Compound	Space group	System	Theory	Remark	Result	expt.
Ge1 Sb2 Se4	-	freestanding sheet, +1% uniaxial strain in its plane, at right angles to a shortest lattice vector	HSEsol	doubtful	ionization energy 5.1 eV	-
NiAu2O4	I41/a	-1% biaxial strain in the (001) plane	MACE-MPA-0 (machine-learned potential)	doubtful: it relaxed to a cell whose proportions differ from the given one's by over 8%	volume 12 Å3/atom	-
La5 N4 Sb1	C2/m, no. 12	-1.5% biaxial strain in the (010) plane	PBEsol	-	maximum distance from N to its first-shell neighbors 2.712 angstrom; lattice strain perpendicular to the (010) planes 1.219 %	-
Cl6 Re1	R-3, no. 148	at 4 GPa	PBEsol	-	near-Fermi-level density of states (DOS, window half-width ≈ 0.2 eV) 0.558 states/eV per atom; spin polarization ratio near the Fermi energy 51.51 %; largest single-site spin moment (m_max) 0.769 Bohr magnetons	-
PbGe2C	P3m1	at 0.5 GPa	LDA	-	volume 18 Å3/atom	-
rock-salt ZrN	Fm-3m	-	RPBE	-	near-Fermi-level density of states (DOS, window half-width ≈ 0.2 eV) 0.348 states/eV per atom; mean carrier speed at the Fermi energy 9.840 10⁵ m/s	-
Cr1 Pt2 Si3	Pmc21, no. 26	-	PBE	-	cell parameter a 3.438 angstrom; unit-cell parameter b 9.047 angstrom; lattice constant c 5.447 angstrom	-
6H-SiC	-	+1.6% biaxial strain in the (0001) plane	GFN1-xTB (tight binding)	-	effective mass of electrons 0.62 mₑ	unstrained SiC (6H, P63mc): electron mass = 0.69 m_e
Al1 In1 Sb2	P3m1, no. 156	-	PBEsol	-	volume 32 Å3/atom	-
SiO2	P6222	-0.5% uniaxial strain along [0001]	WC	-	volume 14 Å3/atom	unstrained SiO2 (P6222): volume = 13.23 Å³/atom (diffraction)
Ir1 Mo1 O5	Amm2, no. 38	+1.6% biaxial strain in the (001) plane	SevenNet-0 (machine-learned potential)	-	strain energy per atom 8.790 meV per atom; ⟨σ∥⟩ (tension positive) 6.177 GPa	-
Se8 Sn1 Ti3	P-4, no. 81	-	PBEsol	-	computed Eg^dir 0.958 eV	-